First-principles data

SrCaH<sub>4</sub> [#26], (0 1 0) surface, 20.8 Å thick by GGA-PBEsol → electron affinity χ 1.1 eV
Bi<sub>2</sub>Te<sub>3</sub> [#166], 2D slab, 3 layers thick by revPBE+D3(BJ) → electron affinity χ 4.1 eV; vs experiment: Bi2Te3 (R-3m): electron affinity 5.2 eV
SrZnPF [P4/nmm], (100) surface, 6.1 Å film by vdW-DF2 → electron affinity χ 2.7 eV
YNaOS [#156], (11-20) surface, 6.4 Å thick by GGA-PBE → electron affinity χ 2.1 eV
theta-Al<sub>2</sub>O<sub>3</sub>, (1 0 0) surface, 5.7 Å thick by GGA-PBEsol → electron affinity χ 2.8 eV; vs experiment: Al2O3 (amorphous): electron affinity 3 eV
SnSi2CGe2 [Imm2], (100) surface, 3.8 Å film by GGA-PBE → electron affinity χ 4.1 eV
cubic AlSb, (1 1 0) surface, 8.8 Å thick by HSE06@PBE → electron affinity χ 3.8 eV; vs experiment: electron affinity 3.65 eV (single crystal, (110) face, photoelectric threshold minus gap)
BeGeAs<sub>2</sub> [#160], (11-20) surface, 7.6 Å thick by r²SCAN → electron affinity χ 4.8 eV
gamma-Y2Si2O7 [P21/c], (010) surface, 5.4 Å film by GGA-PBEsol → electron affinity χ 2.5 eV
Cs<sub>2</sub>SiF<sub>6</sub> [#225], (1 1 0) surface, 12.5 Å thick by r²SCAN → electron affinity χ 0.7 eV
hexagonal GeO<sub>2</sub>, (0001) surface, 5.7 Å thick by PBE0@PBE → electron affinity χ 5.1 eV
2H-WS2 [P63/mmc], sheet, 2 layers by HSE06@PBE → electron affinity χ 3.5 eV; vs experiment: WS2 (R3m): electron affinity 3.62 eV (film, 1 layer, inverse photoemission with UPS)
ZrSnS4 [P2/m], sheet, 1 layer by optB88-vdW → electron affinity χ 6.6 eV
Ga<sub>5</sub>P<sub>2</sub>As<sub>3</sub> [#160], (11-20) surface, 3.9 Å thick by GGA-PBE → electron affinity χ 3.6 eV
Cd<sub>2</sub>ZnS<sub>3</sub> [#119], (1 0 0) surface, 8.1 Å thick by GGA-PBE → electron affinity χ 4.2 eV
tetragonal AgInSe<sub>2</sub>, (1 1 0) surface, 6.6 Å thick by HSEsol → electron affinity χ 4.1 eV
NaCl-type BaO, (1 1 0) surface, 7.9 Å thick by GGA-PBEsol → electron affinity χ 1.1 eV; vs experiment: BaO (Fm-3m): electron affinity 1.3 eV
1T-SnSe<sub>2</sub> [#164], 2D slab, 2 layers thick by HSE06@PBE → electron affinity χ 5.1 eV; vs experiment: SnSe2 (P-3m1): electron affinity 5.18 eV (n-type)
Ca<sub>2</sub>SeTe [#166], (11-20) surface, 8.7 Å thick by GGA-PBE → electron affinity χ 2.6 eV
MgGeO3 [C2/m], (001) surface, 22.9 Å film by r²SCAN → electron affinity χ 4.6 eV
ZrSSe, sheet by HSE → electron affinity χ 5.0 eV
BiSbS3 [R3m], sheet, 1 layer by HSE06@PBE (remark: doubtful) → electron affinity χ 5.0 eV
tetragonal scheelite BiVO<sub>4</sub>, (0 0 1) surface, 5.8 Å thick by r²SCAN → electron affinity χ 4.6 eV
WMoSe<sub>4</sub>, 2D slab by HSE03 → electron affinity χ 3.6 eV
PbS [#186], (11-20) surface, 6.2 Å thick by GGA-PBE → electron affinity χ 3.9 eV; vs experiment: PbS (Fm-3m): electron affinity 4.6 eV (300 K)
InSbSeTe<sub>2</sub> [#160], 2D slab, 2 layers thick by rev-vdW-DF2 (remark: doubtful) → electron affinity χ 4.5 eV
MgHgZnTe<sub>3</sub> [#156], (11-20) surface, 4.5 Å thick by HSE06@PBE → electron affinity χ 3.1 eV
In<sub>2</sub>SeS [#164], 2D slab, 3 layers thick by optB86b-vdW (remark: doubtful) → electron affinity χ 4.8 eV
GaAlO3 [R-3], (10-11) surface, 16.3 Å film by HSE06@PBE → electron affinity χ 4.1 eV
HfSnS<sub>4</sub>, film, in (110) orientation,, around 8 Å thick, {100} surface in the parent cubic setting, substitutional O on the outermost S sites by HSE06@PBE → electron affinity χ 4.8 eV
In<sub>2</sub>AlSb<sub>3</sub> [#156], (11-20) surface, 4.5 Å thick by HSE06@PBE → electron affinity χ 3.5 eV
rutile HfO<sub>2</sub> [#136], (0 0 1) surface, 11.2 Å thick by GGA-PBE → electron affinity χ 2.0 eV; vs experiment: HfO2 (phase not stated): electron affinity 2.5 eV